Simulation summary

Q: What does DFT-LDA give for TeSe2 (C2/m) (-1.5% biaxial strain in the (100) plane)?
A: The computed Eg (direct) is 0.799 eV.

Task: estimate the DFT (PBEsol) result for Zn3Ga (I4/mmm, #139) (remark: without LO-TO splitting).
Answer: ω_max(Γ) 174 cm^-1

Q: What does DFT (PBEsol) give for Ba3SrTa2O9 (P-3m1, #164) (biaxially strained by +1% in the (0001) plane)?
A: The computed bandgap is 3.4 eV.

Q: What does PET-OMAD-S (machine-learned potential) give for KNaAg2Se2 (P-3m1)?
A: The bulk modulus is 32 GPa.

Q: What does SevenNet-0 (machine-learned potential) give for ordered GaAs0.25Sb0.75 (I-42m, #121)?
A: The average volume per atom is 28 Å³/atom.

Task: estimate the SevenNet-l3i5 (machine-learned potential) result for Sc3HfGa2C2 (P3m1, #156).
Answer: G_VRH 53.07 GPa, Young's modulus (Voigt–Reuss–Hill average) 134.4 GPa, single-crystal elastic constant C11 175.7 GPa, single-crystal elastic constant C12 65.54 GPa, single-crystal elastic constant C13 66.21 GPa and single-crystal elastic constant C33 125.3 GPa

Task: estimate the HSE03 result for RuCoNiAl3 (P4mm, #99) (biaxially strained by -2% in the (110) plane).
Answer: average volume per atom 12 Å³/atom

Task: estimate the WC result for ZrPtSn (F-43m) (+1.5% uniaxial strain along [001]).
Answer: strain-induced change in total energy 2.105 meV per atom and axial stress under uniaxial loading (tensile positive) 2.230 GPa

Task: estimate the MS-PBEl result for VB4 (Immm, #71).
Answer: formation enthalpy -0.3 eV/atom

Task: estimate the HSE06 hybrid DFT result for SnZrBr6 (R-3, #148).
Answer: formation enthalpy -1.3 eV/atom

Task: estimate the DSH result for zinc-blende ZnTe ((111) plane strained biaxially by +2.25%, remaining dimensions unchanged).
Answer: computed Eg (direct) 2.124 eV
As measured, unstrained ZnTe (cubic, F-43m) has a band gap of 2.25 eV (300 K).

Task: estimate the vdW-DF3-opt1 result for CsClF6 (R-3, #148).
Answer: wavenumber of the lowest-lying optical phonon at the Brillouin zone centre (negative if imaginary) 77.81 cm^-1

Task: estimate the PBEsol+DMFT result for Hf2ZrVN4 (P3m1, #156).
Answer: maximum PM-phase persistent d-shell moment 0.550 μ_B, max. d-shell μ_inst 1.804 μ_B and ratio of the quasiparticle effective mass to the band mass 1.301

Q: What does r2SCAN meta-GGA give for Ru3Rh2Ag (P3m1, #156)?
A: The density ρ is 12.06 g cm⁻³, the nearest-neighbor distance averaged over all atoms is 2.643 Å, the a is 2.698 Å, the c lattice constant is 13.47 Å and the average distance from the Rh site to its 12 nearest neighbors is 2.711 Å.

Q: What does PBEsol+DMFT give for W3Mn (Fm-3m, #225)?
A: The maximum PM-phase persistent d-shell moment is 1.217 μ_B, the max. d-shell μ_inst is 2.294 μ_B and the ratio of the quasiparticle effective mass to the band mass is 1.879.

Q: What does PET-OMat-S (machine-learned potential) give for super-Cmcm InSb?
A: The average volume per atom is 29 Å³/atom.
Experiment gives InSb (F-43m) a volume of 34.12 Å³/atom (diffraction).

Task: estimate the vdW-DF result for YPd (Cmcm, #63) (+2.4% uniaxial strain parallel to [010]) (remark: without LO-TO splitting).
Answer: ω_max(Γ) 148 cm^-1

Task: estimate the DFT-LDA result for LaHBrI (R3m, #160) (remark: without LO-TO splitting).
Answer: ω_max(Γ) 1011 cm^-1

Task: estimate the r2SCAN+SOC result for HfFeNiSi2 (I-4m2, #119) (-2.4% uniaxial strain parallel to [001]).
Answer: DOS within ~0.2 eV of EF 0.537 states/eV per atom, strain-induced change in total energy 7.059 meV per atom and axial stress under uniaxial loading (tensile positive) -6.512 GPa

Task: estimate the DFT (PBEsol) result for ordered Sr0.5Ca0.5Br (R-3m, #166) (+3% uniaxial strain parallel to [1-100]).
Answer: DOS within ~0.2 eV of EF 0.619 states/eV per atom, Fermi-surface average of vF 3.349 10⁵ m/s, strain-induced change in total energy 1.734 meV per atom and axial stress under uniaxial loading (tensile positive) 0.469 GPa

Q: What does DFT-LDA give for W2O2I5Br3 (P1) (remark: doubtful: it includes the strain energy of another functional's geometry)?
A: The formation enthalpy is -1.1 eV/atom.

Q: What does r2SCAN-L give for fluorite-type AuIn2 (biaxially strained by +1% in the (110) plane)?
A: The average volume per atom is 25 Å³/atom.
Experimentally, unstrained AuIn2 (Fm-3m) has a volume of 22.91 Å³/atom (diffraction).

Q: What does r2SCAN meta-GGA give for AgAlGeSe2S2 (C2, #5)?
A: The highest Γ-point phonon frequency of the simulation cell is 437.5 cm^-1 and the formation energy referenced to the I-4 phases of AgAlGeSe4 and AgAlGeS4 is 3.252 meV per atom.

Q: What does DFT (PBEsol) give for Sr2InTaO6 (C2/m, #12)?
A: The bulk modulus is 158 GPa.

Q: What does HSE06 hybrid DFT give for SnSe2O6 (P21/c) (-2.4% biaxial strain in the (100) plane)?
A: The a is 4.847 Å, the unit cell dimension b is 8.373 Å, the c lattice constant is 7.016 Å, the density ρ is 4.624 g cm⁻³, the nearest-neighbor distance averaged over all atoms is 1.730 Å and the shortest center-to-vertex distance in the O coordination polyhedron is 1.684 Å.
Experimentally, SnSe2O6 (P21/c) has a = 4.784, b = 8.529, c = 6.943 Å (single crystal, single-crystal X-ray diffraction, on the paper's own axes). Experimentally, unstrained SnSe2O6 (β, monoclinic, P21/c) has a density of 4.68 g/cm³ (single crystal, calculated from X-ray cell).

Task: estimate the r2SCAN meta-GGA result for ordered In0.6Al0.4P0.2Sb0.8 (R3m, #160).
Answer: average volume per atom 31 Å³/atom

Q: What does r2SCAN meta-GGA give for PbHgTe2 (Pmn21, #31) (P = 1 GPa)?
A: The average volume per atom is 33 Å³/atom.

Q: What does DFT-LDA give for SnGeMoSiO6 (R3, #146)?
A: The DOS within ~0.4 eV of EF is 0.347 states/eV per atom, the electron spin polarization in an energy window around EF is 84.58 % and the maximum spin magnetic moment on a single atom is 1.512 μ_B.

Task: estimate the DFT (PBEsol) result for Bi2O2Te (I4/mmm, #139).
Answer: DOS within ~0.4 eV of EF 0.074 states/eV per atom and highest Γ-point phonon frequency of the simulation cell 438.8 cm^-1

Task: estimate the DFT-LDA result for SnPbSeTe (P63mc) (remark: without LO-TO splitting).
Answer: ω_max(Γ) 188 cm^-1

Q: What does MACE-MPA-0 (machine-learned potential) give for HfZr3N (Pm-3m)?
A: The isotropic aggregate VP is 5.102 km s⁻¹, the transverse elastic wave velocity in the polycrystal is 2.709 km s⁻¹ and the Debye temperature ΘD from the average sound velocity is 338.7 K.

Q: What does DFT (PBEsol) give for V2Zn5Pt (C222)?
A: The bulk modulus is 129 GPa.